Simulation summary

We ran MEAM (force field) on LiMg₂ (space group P-3m1) (+2.25% uniaxial strain along [11-20]) and found that its average volume per atom is 22.5 A^3/atom.
We ran mBJ on NaCrSe₂ (space group C2/m) (at 3 GPa) (remark: not the ground state) and found that its direction-averaged hole mass mh (harmonic mean) is 0.529 m_e and its largest on-site spin moment is 2.744 μ_B. In the lab, NaCrSe2 (R-3m) at ambient pressure shows an ordered moment of 2.36 μB (for Cr, powder neutron diffraction).
When zinc blende InP (-4.5% biaxial strain in the (001) plane, other dimensions held) is calculated with DFT-PBE, the lowest optical-branch frequency at the BZ center (negative for an imaginary mode) is 316.2 cm^-1.
When Ru₃Co₅ (space group Pmm2) (+1.5% biaxial strain in the (010) plane) is calculated with DFT (LDA), the average volume per atom is 11.3 A^3/atom.
We ran rigid-ion Morse (force field) on Ba3Ti2SnO9 (space group P4/mmm) (remark: without LO-TO splitting) and found that its highest Γ-point phonon frequency is 705 cm^-1.
We ran DFT-PBE on Tl2SnCl6 (space group Fm-3m) (+1.6% biaxial strain in the (110) plane) and found that its strain energy is 0.726 meV/atom and its average of the two in-plane principal stresses (tension taken as positive) is 0.203 GPa.
We ran PBE+D3 on Sn₂GeC (space group P-4m2) (at 4 GPa) and found that its density of states within about 0.2 eV of the Fermi energy is 0.171 states/eV per atom and its average band velocity magnitude at EF is 3.873 10⁵ m/s.
When HfSiO₄ (space group I-4m2) (+1.5% biaxial strain in the (001) plane) is calculated with DFT (LDA) (remark: without LO-TO splitting), the highest Γ-point phonon frequency is 791 cm^-1. As measured, unstrained HfSiO4 (I41/amd) has a highest zone-centre phonon of 1018 cm⁻¹ (Raman spectroscopy).
When ZnSnO₃ (space group Cm) is calculated with DFT-PBEsol, the Fermi-level density of states is 0.041 states/eV per atom.
When GaAlPSb (space group R3m) (-1.5% biaxial strain in the (10-10) plane) is calculated with DFT-PBEsol, the strain perpendicular to the (10-10) plane is 0.990 %.
We ran PBE+D3(BJ) on BiPSTe2 (space group R3m) and found that its ρ is 6.726 g/cm3, its mean NN distance is 2.813 angstrom, its lattice parameter along the a axis is 3.996 angstrom, its c is 28.23 angstrom and its avg. NN distance at the P site (6 neighbors) is 2.718 angstrom.
We ran DFT-PBEsol on VRuSi (space group P31m) (remark: without LO-TO splitting) and found that its highest Γ-point phonon frequency is 498 cm^-1.
When Ag2Al3 (space group P-3m1) is calculated with PET-OMat-S (machine-learned potential), the lowest optical-branch frequency at the BZ center (negative for an imaginary mode) is 58.83 cm^-1.
When InAlN₂ (space group Pna2₁) is calculated with HSE06@PBE, the calculated energy gap is 2.73 eV. When Al0.5In0.5N (alloy, wurtzite, P63mc) is measured, the optical gap is 2.56 eV (film, sputtered on sapphire, degenerate n-type 10^20-10^21 cm-3, Burstein-Moss shifted).
When Ni (space group Fm-3m) is calculated with DFT-PBEsol, the elastic Debye temperature θD is 520.1 K. In experiments on it, the Debye temperature is 450 K (face-centered cubic, calorimetric, low-temperature specific heat).
We ran DFT-PBEsol on TaZn2 (space group Cmmm) (+1.6% uniaxial strain along [001]) and found that its lattice parameter along the a axis is 3.720 angstrom, its b is 12.08 angstrom, its c is 4.030 angstrom, its ρ is 11.43 g/cm3, its mean NN distance is 2.714 angstrom and its shortest Ta–neighbor distance in the first coordination shell is 2.721 angstrom.
When Ga5AlN6 (space group Cm) (+1.6% biaxial strain in the (001) plane) is calculated with DFT-PBEsol, the lattice parameter along the a axis is 11.87 angstrom, the b is 3.221 angstrom, the c is 7.447 angstrom, the ρ is 5.564 g/cm3, the mean NN distance is 1.937 angstrom and the shortest Al–neighbor distance in the first coordination shell is 1.911 angstrom.
When CaTiCd₄Sb₄ (space group P2/m) (+2.4% uniaxial strain along [010], other dimensions held) is calculated with DFT-PBE, the net magnetic moment μ is 0.18 μB per atom.
We ran DFT-PBE on Li4MnCo3O8 (space group R-3m) and found that its average volume per atom is 8.3 A^3/atom.
When MnP-type NiGe (+2% biaxial strain in the (001) plane) is calculated with DFT-PBE (remark: doubtful), the strain energy is 7.398 meV/atom.
When InTe (space group R3m) is calculated with HSE06@PBE, the calculated energy gap is 0.66 eV. In the lab, InTe (tetragonal TlSe-type, I4/mcm) shows a band gap of 0.4 eV (77 K, scanning tunnelling spectroscopy).
When pyrite-type SnO2 (space group Pa-3) is calculated with HSE06@PBE, the calculated minimum direct band gap is 2.010 eV. Experiment gives SnO2 (P42/mnm) a band gap of 3.47 eV (298 K).
When Be₃Ti (space group R-3m) (+2.4% uniaxial strain along [11-20]) is calculated with DFT-r2SCAN, the density of states within about 0.4 eV of the Fermi energy is 0.335 states/eV per atom, the spin polarization near the Fermi level is -0.43 % and the largest on-site spin moment is 0.753 μ_B.
When Ca₂PbMnO₆ (space group I4/m) is calculated with DFT-PBE, the largest on-site spin moment is 2.865 μ_B.